First-principles data

triclinic AgC4NH3I (No. 2) by HSE06 => calculated energy gap 2.58 eV; vs lab value: optical gap = 2.92 eV (powder, diffuse reflectance)
AlSbSe3 (Cmc21) by HSE06 => calculated energy gap 2.01 eV
monoclinic Ca6Se5S (No. 12) by HSE06 => calculated energy gap 3.01 eV
triclinic NaPuGe2Br8 (No. 2) by r2SCAN+U => calculated energy gap 1.89 eV